Computed values

DFT-r2SCAN run on orthorhombic TiGa3Si2 (Cmc2_1, orthorhombic) finished: total magnetic moment per atom = 0.00 Bohr magnetons per atom
r2SCAN+rVV10 run on trigonal titanium dioxide (P-3m1, trigonal) finished: mean atomic volume = 11.5 Å^3/atom; vs measured: TiO2 (P42/mnm): volume 10.39 Å³/atom (diffraction)